Calculated properties

- ordered Ga0.25Al0.75As (Amm2), uniaxial [100] strain of +3%: PBEsol (remark: doubtful) long-wavelength refractive index n∞ averaged over polarisation directions 3.276 [observed: Ga0.25Al0.75As (alloy, F-43m): refractive index = 3.027 (film, at 1550 nm, m-line grating coupling)]
- TiO2 (P21/c), in the HfO2 lattice: PBEsol long-wavelength refractive index n∞ averaged over polarisation directions 2.575 [observed: unstrained TiO2 (phase not stated): refractive index = 2.71]
- ScI3O9 (P63): r²SCAN long-wavelength refractive index n∞ averaged over polarisation directions 1.905, optical birefringence (extraordinary minus ordinary) -0.160 [observed: size of the birefringence = 0.219 (at 546 nm)]
- K3BaSe2I (P4/mmm), in the K3BaSe2Br lattice: PBEsol (remark: doubtful) long-wavelength refractive index n∞ averaged over polarisation directions 2.015
- LaYAl2O6 (R32), uniaxial [11-20] strain of +3.6%: r²SCAN+D3(BJ) long-wavelength refractive index n∞ averaged over polarisation directions 2.037